{"compound": "W3Mo", "space_group": "P21/m", "method": "DFT-PBEsol", "minimum nearest-neighbour distance [Å]": 2.725}
{"compound": "Zr3TiN4", "space_group": "P4/mmm", "system": "Hf substituting for Zr (site 1 of 2), under +0.75% of biaxial strain in the (001) plane, 1 in 12", "method": "PET-MAD-S 1.6 (machine-learned potential)", "substitution energy [eV]": 0.03}
{"compound": "monoclinic Sn4SeS3", "space_group": "Pm", "system": "sheet, 1L nanosheet", "method": "DFT (r2SCAN)", "computed smallest direct gap [eV]": 1.352, "measured": "SnS0.75Se0.25 (alloy, orthorhombic, Pnma): smallest direct gap 1.2 eV (film, UV-Vis transmission)"}
{"compound": "rhombohedral Zr3Ti2N5", "space_group": "R-3m", "system": "neutral interstitial N (N_i), 40 atoms/cell", "method": "WC", "DOS within ~0.4 eV of EF [states/eV per atom]": 0.352}
{"compound": "trigonal GaB2As3", "space_group": "P3m1", "method": "DFT (r2SCAN)", "unit cell dimension a [Å]": 3.563, "c lattice constant [Å]": 18.01}
{"compound": "Ti3CN2", "space_group": "P-3m1", "system": "(10-10) surface, 5.2 Å film", "method": "DFT (r2SCAN)", "WF [eV]": 3.88}
{"compound": "BC8 carbon(001) surface", "system": "slab thickness 4.5 Å, H-passivated", "method": "HSE06@PBE", "ionization potential (IP) [eV]": 4.57}
{"compound": "tetragonal LuScO2Br2", "space_group": "P4mm", "system": "Br-site Te (Te_Br) (8-fold site), on 1 of 8 sublattice sites", "method": "PBE+D3(BJ)", "substitution energy [eV]": 2.71}
{"compound": "Mg2CdZnTe4", "space_group": "P1", "system": "neutral Zn vacancy (site 1 of 2), 32-atom cell", "method": "DFT-PBE", "remark": "doubtful", "total spin moment per cell [μB]": 0.487, "largest atomic spin magnetic moment [μB]": 0.072}
{"compound": "rhombohedral InGaSe2", "space_group": "R3m", "system": "sheet, 1L nanosheet", "method": "PET-MAD-S 1.6+D3(BJ) (machine-learned potential)", "cleaving energy [J/m^2]": 0.30}
{"compound": "cubic CuInAl", "space_group": "F-43m", "method": "PET-OMAD-S (machine-learned potential)", "formation energy from the elements [eV per atom]": -0.04}
{"compound": "tetragonal zirconium silicon sulfide(100) surface", "space_group": "P4/nmm", "system": "7.0 Å slab", "method": "DFT (LDA)", "remark": "doubtful", "WF [eV]": 4.92}